compound & symmetry & case & functional & remark & ionisation energy [eV] & experiment \\
\hline
Zr3Hf2S10 & - & Se_S (site 2 of 5) in a sheet, 1 in 20 & PBE0 & - & 7.4 & - \\
Cu2ClBr & Pmc2_1 & (0 1 0) surface plane, 19.8 Å film & PBEsol & - & 5.1 & - \\
Ga2BAsSb2 & Imm2 & (100) surface, 4.0 Å film & PBEsol & - & 4.8 & - \\
rock salt ytterbium monosulfide & Fm-3m & (0 0 1) surface plane, 14.1 Å film & r²SCAN & 4f levels left out & 5.1 & - \\
cadmium selenide & P6_3/mmc & (11-20) surface plane, 10.2 Å film & PBEsol & - & 5.6 & CdSe (wurtzite, P63mc): ionisation energy 6.62 eV (photothreshold) \\
Ge2Si & Cmcm & (0 0 1) surface plane, 6.6 Å film, hydrogen-capped & PBE & - & 4.6 & - \\
indium monotelluride & C2/m & (1 1 0) surface plane, 16.6 Å film & WC & - & 5.0 & - \\
In6SbAs2P3 & P31m & (10-10) surface plane, 13.0 Å film & revPBE+D3(BJ) & - & 4.8 & - \\
GaInN2 & - & film with its surfaces parallel to the (11-20) planes, about 8 Å thick (on the ordered crystal's own axes), with As for the outermost In & PBE0@PBE & - & 6.1 & - \\
ScGaN2 & P3m1 & (11-20) surface, 6.7 Å film & HSE06 & - & 5.1 & - \\
1T-PtSSe & - & 2D sheet, 1 layer & LDA & doubtful & 6.5 & - \\
4H-CdI2 & P63mc & sheet, 2 layers & PBE+D3(BJ) & - & 6.2 & - \\
NaCl-type barium sulphide & - & (1 1 0) surface plane, 13.7 Å film & PBE0@PBE & - & 4.9 & BaS (cubic, Fm-3m): ionisation energy 4.9 eV (298 K, photoelectric threshold) \\
alpha-cristobalite silicon dioxide & - & (1 0 0) surface plane, 5.0 Å film & PW91 & - & 8.7 & SiO2 (amorphous): ionisation energy 9.4 eV \\
SrCdGeTe4 & P-42m & (100) surface, 4.2 Å film & PBE & - & 5.3 & - \\
3R-tungsten disulphide & - & 2D sheet, 2 layers & rev-vdW-DF2 & doubtful & 5.4 & WS2 (R3m): ionisation energy 5.74 eV (film, 1 layer) \\
alpha-germanium monosulfide & - & 2D sheet, 1 layer & LDA & - & 5.2 & GeS (orthorhombic layered, Pnma): ionisation energy 5.74 eV (XPS) \\
sodium metathioborate & P2_1/c & (1 1 0) surface plane, 8.5 Å film & LDA & - & 5.2 & - \\
corundum-type In2O3 & R-3c & (0001) surface, 14.6 Å film & PBE & - & 6.4 & In2O3 (Ia-3): ionisation energy 8.15 eV \\
In3PAsSb & Imm2 & (0 1 0) surface plane, 4.4 Å film & PBEsol+D3(BJ) & - & 4.7 & - \\
γ-tin(II) fluoride & - & (1 0 1) surface plane, 8.6 Å film & PBEsol & - & 5.9 & - \\
Ga2NP & R3m & (11-20) surface plane, 3.5 Å film & vdW-DF-cx & - & 5.6 & - \\
In3P2As & Imm2 & (1 0 0) surface plane, 8.4 Å film & r2SCAN+D4 & - & 5.3 & - \\
Bi2Te2Se & R3m & 2D sheet, 2 layers & HSE06@PBE & doubtful & 5.0 & - \\